[PBE] Cs1 La1 O6 Zr2 (Amm2), uniaxially strained by -3% along [010]: volume = 14.7 Å^3/atom
[r2SCAN] Al5 Ni1 Ti2 (P2): volume = 15.1 Å^3/atom
[GFN1-xTB (tight binding)] N1 Ti1: volume = 9.2 Å^3/atom; vs measured: volume = 9.51 Å³/atom (diffraction)
[GFN1-xTB (tight binding)] InN (F-43m), +1% biaxial strain in the (111) plane: volume = 17.6 Å^3/atom; vs measured: unstrained InN (P63mc): volume = 15.39 Å³/atom (diffraction)